First-principles data

QSGW with the vertex run on NbI5 [P-1], on the r2SCAN+rVV10 structure finished: theoretical Eg (direct) = 1.61 eV
rVV10 run on Tl2Te (dithallium telluride) [C2/c] finished: theoretical Eg (direct) = 0.63 eV
r2SCAN0 run on Y-124 (Y-124) finished: theoretical Eg (direct) = 2.30 eV
HISS run on K3Ta2AsSe11 [Cc], structure relaxed with r2SCAN+rVV10 finished: theoretical Eg (direct) = 2.32 eV
DFT (PBE) run on Ru2Ge3 [P-4c2] finished: theoretical Eg (direct) = 0.38 eV [measured: band gap 0.34 eV (high-temperature, thermal gap)]
revPBE run on BaZnOS [Cmcm] finished: theoretical Eg (direct) = 2.27 eV
HSE06, corrected for spin-orbit coupling run on CoSb3 (cobalt triantimonide) [Im-3] finished: theoretical Eg (direct) = 0.75 eV [measured: band gap 0.04 eV (skutterudite, single crystal, Shubnikov-de Haas)]
LC-ωPBE run on sulvanite Cu3NbS4 [P-43m], on the r2SCAN structure finished: theoretical Eg (direct) = 7.89 eV
HISS run on orthorhombic lithium selenogallate, r2SCAN-optimized structure finished: theoretical Eg (direct) = 3.62 eV [measured: band gap 3.34 eV (single crystal, 298 K)]
HSE06 hybrid DFT run on orthorhombic europium trifluoride finished: theoretical Eg (direct) = 4.95 eV
revPBE+D3 run on 3R-LaCuO2 finished: theoretical Eg (direct) = 2.58 eV
rev-vdW-DF2 run on CaWO4 (calcium tungsten oxide) [I41/a] finished: theoretical Eg (direct) = 4.04 eV
PBE0 run on delta-erbium sesquisulfide [P21/m], r2SCAN-optimized structure (remark: 4f levels left out) finished: theoretical Eg (direct) = 3.00 eV [measured: band gap 2.58 eV (monoclinic, single crystal)]
G0W0 from r2SCAN, plus r2SCAN's shift by spin-orbit coupling run on Cs2NaBiCl6 [Fm-3m], on the r2SCAN+rVV10 structure finished: theoretical Eg (direct) = 5.52 eV
B3LYP run on zinc-blende cuprous bromide, r2SCAN-optimized structure finished: theoretical Eg (direct) = 2.47 eV [measured: band gap 2.94 eV (cubic, 293 K)]
PBE0 run on wittichenite BiCu3S3, r2SCAN-optimized structure finished: theoretical Eg (direct) = 2.54 eV [measured: BiCu3S3 (P212121): smallest direct gap 1.18 eV (film, 80 K, optical absorption onset)]